SrLa4Ti4O15 (P-3c1): calculated and measured properties

Static dielectric constant: calculated: DFT (PBEsol) 72.4; r2SCAN meta-GGA 74 | measured: 43.7 (ceramic, microwave frequency); 43.8 (at microwave frequency)
Band gap: calculated: DFT (PBEsol) 2.77 eV; DD-RSH-CAM with spin-orbit coupling 5.24 eV; r2SCAN meta-GGA 3.18 eV | measured: 3.82 eV (powder, diffuse reflectance onset)